DFT results

Zn4InGaO7 in P63/mmc by r²SCAN => εs 10.2
MgZn2IrO6 in R3 by r²SCAN and HSE06 => εs 23.2
Mg2Ge3O8 in C2/m by r²SCAN => εs 9.3
SrAgScSe3 in P21/m by r²SCAN => εs 17.5
Rh2(SeO3)3 in P63/m by r²SCAN => εs 8.3
Ge2ON2 in Imm2 by r²SCAN => εs 7.3
FeCl2·2H2O in C2/m by r²SCAN+U+rVV10 and HSE06 (remark: has imaginary modes) => εs 7.4
Sr2YAg5S6 in C2/m by r²SCAN => εs 14.5
rubidium ozonide in P21/c by r²SCAN and HSE06 => εs 5.3
palmierite-type barium orthovanadate by r²SCAN => εs 19.4 [expt.: static permittivity = 11 (ceramic, microwave frequency, sintered at 1600 C)]
chromium thiobromide in Pmmn by r²SCAN+rVV10 and HSE06 => εs 9.1
K3GeO3(NH2) in P-1 by r²SCAN => εs 6.7
Sr3Bi2Se6 in R-3m by r²SCAN and r²SCAN+rVV10 => εs 28.4
CoFeF4 in P21/c by r²SCAN+U and HSE06 => εs 6.2
Ca2NbMoO6 in C2/m by r²SCAN+U and HSE06 => εs 27.0
RbSb2 in C2/m by r²SCAN and r²SCAN+rVV10 => εs 10.8
CoS2O6F2 in P-3 by r²SCAN+U+rVV10 and HSE06 => εs 4.0
CaFe2O4-type BaGd2O4 by PBEsol => εs 22.0
CuCo(PO4)2 in P21/m by r²SCAN+U and HSE06 => εs 9.1
Pb4O2(SO4)(OH)2 in P-1 by r²SCAN and r²SCAN+rVV10 => εs 15.9
AgSiBO4 in I-4 by r²SCAN => εs 6.6
Y3GaO6 in Cmc21 by r²SCAN => εs 13.5
monoclinic KHoW by r²SCAN => εs 12.6
AgTa(PO4)2 in C2/m by r²SCAN => εs 8.6
dimolybdenum trioxide in R-3c by r²SCAN+U and HSE06 => εs 11.5
CuGeTeO6 in C2/c by r²SCAN and HSE06 => εs 10.4
Ba3NiTa2O9 in P-3m1 by r²SCAN+U and HSE06 => εs 25.8 [expt.: static permittivity = 23 (ceramic, at 7 GHz)]
cubic perovskite caesium calcium hydride by r²SCAN => εs 8.3
gold monocyanide in P6mm by r²SCAN and r²SCAN+rVV10 => εs 6.8
α-magnesium pyrovanadate in P21/c by r²SCAN => εs 8.3 [expt.: Mg2V2O7 (P-1): static permittivity = 10.5 (polycrystal, microwave dielectric measurement)]
BaAgBiTe3 in P21/m by r²SCAN and r²SCAN+rVV10 => εs 28.8
CaInVF6 in P312 by r²SCAN+U and HSE06 => εs 12.2